DFT results

1. VNbC2 [P4/mmm]: DFT-PBE mass per unit volume 6.788 g cm⁻³, average nearest-neighbour interatomic distance 2.167 angstrom, lattice parameter along the a axis 3.078 angstrom, c lattice constant 4.334 angstrom, average V-site bond length (6 nearest neighbors) 2.173 angstrom
2. CaCdZn2O4 [Amm2]: DFT-PBE mass per unit volume 4.660 g cm⁻³, average nearest-neighbour interatomic distance 2.058 angstrom, lattice parameter along the a axis 3.481 angstrom, cell length b 8.078 angstrom, c lattice constant 8.799 angstrom, average Ca-site bond length (4 nearest neighbors) 2.240 angstrom
3. K2AuPCl6 [Fm-3m]: DFT-r2SCAN mass per unit volume 3.355 g cm⁻³, average nearest-neighbour interatomic distance 2.667 angstrom, lattice parameter along the a axis 10.09 angstrom, average P-site bond length (6 nearest neighbors) 2.414 angstrom
4. TaRu [P4/mmm], initial space group Cmmm: DFT-r2SCAN mass per unit volume 14.83 g cm⁻³, average nearest-neighbour interatomic distance 2.745 angstrom, lattice parameter along the a axis 3.041 angstrom, c lattice constant 3.413 angstrom, shortest interatomic distance involving Ru 2.745 angstrom; vs measured: density = 14.83 g/cm³ (L1_0), a = 3.155, c = 3.206 Å (diffraction)